TaMoS4 in P-6m2, #187, pressurized to 0.5 GPa; PBE+D3(BJ); N(EF): 0.412 states/eV per atom
Ti in Im-3m; DFT-PBE; N(EF): 2.178 states/eV per atom; avg. Fermi velocity vF: 2.922 10⁵ m/s
T′-Nd2CuO4 in I4/mmm, #139, under biaxial strain of -1% in the (001) plane; DFT-PBE; N(EF): 1.627 states/eV per atom; near-EF spin polarization: 95.11 %; maximum atom-resolved spin moment: 2.779 μ_B; E_strained − E_unstrained: 3.198 meV/atom; average in-plane stress (tensile positive): -3.859 GPa; vs expt.: unstrained Nd2CuO4 (I4/mmm): ordered moment 1.3 μB (for Nd, 0.4 K, neutron diffraction)
Li2PdAl in F-43m, #216; r2SCAN+rVV10; N(EF): 0.351 states/eV per atom; avg. Fermi velocity vF: 8.935 10⁵ m/s
PbSiGe2 in P3m1, #156, under biaxial strain of +0.75% in the (0001) plane; DFT-PBE; N(EF): 0.248 states/eV per atom; E_strained − E_unstrained: 0.816 meV/atom; average in-plane stress (tensile positive): 0.746 GPa
Sn2Ga2Te5 in P-3m1; DFT (LDA) (remark: doubtful); N(EF): 0.521 states/eV per atom
Si4Ge3C in P-43m, #215, under biaxial strain of -1.5% in the (001) plane; DFT-PBE; N(EF): 0.038 states/eV per atom
NbGe2 in Fddd; SCAN; N(EF): 0.381 states/eV per atom
CoFe in Cmm2, #35, under biaxial strain of +3% in the (010) plane; WC; N(EF): 1.030 states/eV per atom; near-EF spin polarization: -62.80 %; maximum atom-resolved spin moment: 2.595 μ_B; vs expt.: unstrained CoFe (Pm-3m): ordered moment 2.9 μB (for Fe)
TiMo3N4 in P-6m2, #187; DFT-r2SCAN; N(EF): 0.440 states/eV per atom
BaSnO2S in P4/mmm, #123; DFT-r2SCAN; N(EF): 0.068 states/eV per atom
IrCuAl in P3m1, #156, cell parameters taken from CoCuAl; DFT-r2SCAN; N(EF): 0.423 states/eV per atom; avg. Fermi velocity vF: 6.144 10⁵ m/s
VWSb2 in P-3m1; DFT-PBE; N(EF): 0.853 states/eV per atom; near-EF spin polarization: -34.25 %; maximum atom-resolved spin moment: 1.613 μ_B
NiS in Fm-3m, #225; DFT-r2SCAN; N(EF): 0.617 states/eV per atom; avg. Fermi velocity vF: 7.178 10⁵ m/s
Sc2Cd2CP2 in P-6m2, #187; DFT-PBE; N(EF): 0.094 states/eV per atom
HfZrCN in P-6m2, #187, under biaxial strain of -3% in the (0001) plane; DFT-PBE; N(EF): 0.267 states/eV per atom; E_strained − E_unstrained: 41.96 meV/atom; average in-plane stress (tensile positive): -18.50 GPa